DFT results

crystal & space group & case & method & remark & result & lab value \\
\hline
ordered In$_{0.5}$Ga$_{0.375}$Sc$_{0.125}$N & Pm & - & PBE & - & reciprocal of the direction-averaged inverse hole effective mass 0.280 m_0 & - \\
CdB2HfO6 & R-3 & - & MACE-MPA-0 (machine-learned potential) & - & formation energy -2.69 eV per atom & - \\
Co2 Ni1 Si6 & P$\bar{3}$m1 & +2.4% strain applied along the [0001] axis & PBE & - & volume per atom 13.2 Å^3/atom & - \\
ordered Sn$_{0.25}$Si$_{1.75}$GeC & P3m1 & (0001) biaxial strain, ε = -0.8% & PBEsol & - & volume per atom 15.8 Å^3/atom & - \\
wurtzite aluminium antimonide & - & - & PBE & without LO-TO splitting & ω$_{max}$(Γ) 312 cm-1 & AlSb (F-43m): highest zone-centre phonon 319 cm⁻¹ (infrared reststrahlen reflectivity) \\
K1 O6 Sc1 Ti2 & Amm2 & - & HSE06 & - & computed energy gap 4.03 eV & - \\
Bi1 Cu1 Te2 & R$\bar{3}$m & at 1.5 GPa & r2SCAN & - & volume per atom 26.2 Å^3/atom & - \\
Ba1 La1 Li1 O6 Te1 & F$\bar{4}$3m & at 4 GPa & r2SCAN & - & unit-cell parameter a 7.916 Å; mass per unit volume 6.785 g/cm3; mean nearest-neighbor separation 2.102 Å; shortest Ba–X distance (X in the first shell) 2.800 Å; longest center-to-vertex distance in the Ba coordination polyhedron 2.800 Å; volume strain ε$_V$ -3.114 % & - \\
wurtzite GaP & P63mc & - & GFN1-xTB (tight binding) & - & energy difference ΔE with respect to the zincblende phase 7.10 meV atom⁻¹ & - \\
Al3 As2 Sb1 & P3m1 & - & PBE+D3 & - & volume per atom 25.2 Å^3/atom & - \\
ordered Hf$_{0.25}$Ti$_{0.25}$Zr$_{0.5}$O$_2$ & I$\bar{4}$2m & (001) biaxial strain, ε = +0.75% & PBEsol & - & volume per atom 11.0 Å^3/atom & - \\
ordered Ge$_{0.25}$Si$_{0.75}$O$_2$ & P3 & (0001) biaxial strain, ε = -2.4% & rigid-ion Morse (force field) & - & E(ε) − E(0) 6.557 meV atom⁻¹; avg. in-plane stress (+ = tension) -1.900 GPa & - \\
ordered Hf$_{0.5}$Zr$_{0.5}$GeO$_4$ & I$\bar{4}$ & -1% strain applied along the [110] axis & PBE & doubtful & reciprocal of the direction-averaged inverse hole effective mass 1.462 m_0 & - \\
ordered GaTe$_{0.5}$Se$_{0.5}$ & P3m1 & +1.6% strain applied along the [11$\bar{2}$0] axis & GLLB-SC & - & computed smallest valence-to-conduction band gap at the same k-point 0.393 eV & GaTe0.5Se0.5 (alloy, monoclinic, C2/m): band gap 1.8 eV (nanostructure, photoluminescence) \\
LuNi2B2C & I4/mmm & - & rSCAN & - & volume per atom 10.4 Å^3/atom & - \\
Mo1 Nb2 O8 Zr1 & Pmm2 & - & PET-OMat-S (machine-learned potential) & without LO-TO splitting & ω$_{max}$(Γ) 630 cm-1 & - \\